Computed values

Cr2Cu3F17 (space group C2/m, No. 12) by r2SCAN+U+rVV10 → volume 11.5 Å³/atom
CrO4Os (space group P21212, No. 18) by DFT (r2SCAN) → volume 10.2 Å³/atom
LaHg2 (space group P6/mmm) by DFT (r2SCAN) → volume 26.5 Å³/atom [expt.: volume = 25.83 Å³/atom (diffraction)]
BiCo2Se5Y (space group C2, No. 5) by r2SCAN+rVV10 → volume 24.0 Å³/atom
B2TaZr4 (space group Cmc21, No. 36) by DFT (r2SCAN) → volume 16.9 Å³/atom
cesium silicofluoride (space group Fm-3m, No. 225) by DFT (r2SCAN) → volume 19.5 Å³/atom [expt.: volume = 19.52 Å³/atom (diffraction)]
MoV (space group Imma, No. 74) by DFT (r2SCAN) → volume 14.3 Å³/atom
CoFe2In3AlO10 (space group P2/m) by r2SCAN+U → volume 11.6 Å³/atom
BaS6Sb2Sn (space group P21/m, No. 11) by r2SCAN+rVV10 → volume 24.0 Å³/atom
KTaS4 (space group P1) by HSEsol → volume 28.1 Å³/atom
GeHfOs2 (space group Fm-3m, No. 225) by r2SCAN+rVV10 → volume 15.2 Å³/atom
RaBiO3 (space group R-3) by LAK → volume 17.7 Å³/atom